FeCo2Ga3 [P4/mmm, #123] | PET-OMat-S (machine-learned potential) | formation energy: -0.20 eV/atom
InGa5P2As4 [Pm, #6], +2.4% equibiaxial strain in (001), other strain components zero | hybrid DFT (HSE06) | theoretical minimum vertical band gap: 0.968 eV | orientationally averaged effective hole mass (harmonic average): 0.139 m_e | E_strain: 14.34 meV/atom | mean biaxial stress (tension positive): 3.949 GPa
HfSe [P63/mmc, #194] | r2SCAN+SOC | mean density of states in a window of roughly ±0.2 eV centred on EF: 0.274 states/eV per atom
B2 scandium phosphide | PET-OMat-S (machine-learned potential) | atomic volume: 17.7 Å³ per atom [experimental value: ScP (Fm-3m): volume 18.74 Å³/atom (diffraction)]
KSmSe2 [R-3m, #166] | DFT-PBEsol | atomic volume: 29.6 Å³ per atom
AuIn2 [Pnma, #62], (100) in-plane biaxial strain of +1.6% | TM | mean density of states in a window of roughly ±0.4 eV centred on EF: 0.403 states/eV per atom
C8O4Se2 [Pnnm, #58] | DFT (r2SCAN) | theoretical band gap: 1.43 eV
BaNiGe3 [I4mm, #107] | DFT (LDA) | mean density of states in a window of roughly ±0.2 eV centred on EF: 0.361 states/eV per atom
KAgCl3 [R-3c, #167], R3c starting geometry | DFT (r2SCAN) | density: 3.292 g/cm³ | ⟨dNN⟩: 2.684 Å | unit-cell parameter a: 7.160 Å | lattice constant c: 17.27 Å | closest interatomic contact involving silver: 2.538 Å
CB4Cl6O [R3m, #160] | r2SCAN+D3(BJ) (remark: doubtful: two programs disagree under rVV10) | me*: 2.29 m_e
ScInGaAlSe6 [R3, #146] | DFT-PBEsol | atomic volume: 23.7 Å³ per atom
SrAu2 [P6/mmm, #191], at the lattice parameters of BaAu2 | HSE12s | mean density of states in a window of roughly ±0.2 eV centred on EF: 0.306 states/eV per atom | ⟨vF⟩: 9.031 10⁵ m/s
Zr5Si4 [R-3m, #166], +2.25% equibiaxial strain in (0001), other strain components zero | SG4 (remark: doubtful) | E_strain: 14.97 meV/atom
B2 iron monoaluminide, (111) in-plane biaxial strain of +0.8% | DFT (LDA) | mean density of states in a window of roughly ±0.2 eV centred on EF: 1.191 states/eV per atom | ⟨vF⟩: 3.054 10⁵ m/s | near-EF spin polarization: -59.04 % | maximum local spin moment: 0.631 μB [experimental value: unstrained FeAl (Pm-3m): ordered moment 0 μB (for Fe)]
YNi4B [P6/mmm], -0.5% biaxial strain in the (0001) plane | SCAN | mean density of states in a window of roughly ±0.4 eV centred on EF: 0.568 states/eV per atom
CoZn13 [C2/m, #12] | hybrid DFT (HSE06) | formation energy: -0.02 eV/atom
Ag2HgSnS2Se2 [C2, #5] | DFT (r2SCAN) | ΔE relative to the Fmm2 configuration: 0.128 meV/atom
Mo3Fe [Pm-3n, #223] | HISS | atomic volume: 14.7 Å³ per atom
Al6N5As [R3, #146] | optB88-vdW (remark: doubtful: it includes the strain energy of another functional's geometry) | formation energy: -1.27 eV/atom
Co3PdTe8 [C2/m] | DFT (r2SCAN) (remark: doubtful: it includes the strain energy of another functional's geometry) | formation energy: -0.21 eV/atom
α-carbon tetrafluoride [C2/c, #15], (001) in-plane biaxial strain of +1.5% | HSE06+D3 | maximum distance from C to its first-shell neighbors: 1.326 Å | out-of-plane strain ε⊥ for the (001) orientation: -0.864 %
C26H16 [P-1, #2], under an applied pressure of 2 GPa | r2SCAN+D3(BJ) (remark: without LO-TO splitting) | ω_max(Γ): 3213 cm⁻¹
CsRuO3 [R-3m, #166] | SevenNet-l3i5 (machine-learned potential) | atomic volume: 17.5 Å³ per atom
FeCu2Ga3 [P4/mmm] | PET-OMat-S (machine-learned potential) | lowest zone-centre optic mode frequency (negative when imaginary): 80.90 cm⁻¹